DFT results

We ran PBEsol on Hf3PbBa2O9 in P4/mmm, #123 and found that its atomic volume is 14.2 Å³ per atom. When NbTaNa2O6 in R-3, #148 is calculated with PBE, the atomic volume is 12.2 Å³ per atom. When TiHfSe4 in Cmmm, #65 (at 6 GPa) is calculated with MACE-MPA-0 (machine-learned potential), the atomic volume is 22.9 Å³ per atom. We ran PBE on NiAs-type MnSb in P6_3/mmc, #194 and found that its atomic volume is 20.2 Å³ per atom. In the lab, it shows a volume of 21.57 Å³/atom (diffraction). When HgCsAs3O6 in R3, #146 (+1% (0001) biaxial strain) is calculated with PBEsol, the atomic volume is 20.3 Å³ per atom. When NbWMo in P3m1 (at 6 GPa) is calculated with r2SCAN, the atomic volume is 16.1 Å³ per atom. We ran r2SCAN on rock-salt YAs and found that its atomic volume is 24.7 Å³ per atom. Measurements on it find a volume of 24.21 Å³/atom (diffraction). We ran PET-OMat-S (machine-learned potential) on ZrHfN2 in P4mm, #99 and found that its atomic volume is 11.9 Å³ per atom. We ran PET-OMat-S (machine-learned potential) on NaMoCs2F6 in Fm-3m, #225 (-1.2% (111) biaxial strain) and found that its atomic volume is 18.1 Å³ per atom. We ran rigid-ion Morse (force field) on Sn2ZrBa3O9 in P4/mmm, #123 (at 6 GPa) and found that its atomic volume is 13.8 Å³ per atom. When ZnGaAlO4 in R3m, #160 is calculated with PBEsol, the atomic volume is 10.3 Å³ per atom. We ran r2SCAN on BiHg2Br in R-3m, #166 (at 2 GPa) and found that its atomic volume is 28.7 Å³ per atom. We ran MACE-MPA-0 (machine-learned potential) on Sn2FeMn5 in Amm2, #38 (at 10 GPa) and found that its atomic volume is 12.9 Å³ per atom. We ran optB88-vdW on Pb2TiSnO6 in Pmm2 and found that its atomic volume is 13.9 Å³ per atom. We ran PW91 on TaInAg2O5 in P4mm, #99 and found that its atomic volume is 15.0 Å³ per atom. We ran PBEsol on Ta3C2 in P6_3/mmc, #194 and found that its atomic volume is 13.1 Å³ per atom. We ran r2SCAN on HgCu2SiTe4 in Ama2, #40 and found that its atomic volume is 28.1 Å³ per atom. We ran revPBE+D3 on Hg4S3Se in P3m1, #156 and found that its atomic volume is 26.3 Å³ per atom. When GeSi3C4 in Pmm2, #25 (-1% (001) biaxial strain) is calculated with r2SCAN+rVV10, the atomic volume is 11.1 Å³ per atom. When CdMgGe in I-4m2, #119 is calculated with PBE, the atomic volume is 23.8 Å³ per atom. We ran LDA on In2Zn in I4/mcm, #140 and found that its atomic volume is 20.8 Å³ per atom. We ran PBE on BiNbLi2O6 in R3, #146 (+2.4% (0001) biaxial strain) and found that its atomic volume is 12.8 Å³ per atom. We ran PBE on Ti2InCN2 in Cm (+1% uniaxial strain along [100]) and found that its atomic volume is 11.1 Å³ per atom. We ran PBE on NiCoLa2 in R3m, #160 (at 6 GPa) and found that its atomic volume is 22.3 Å³ per atom.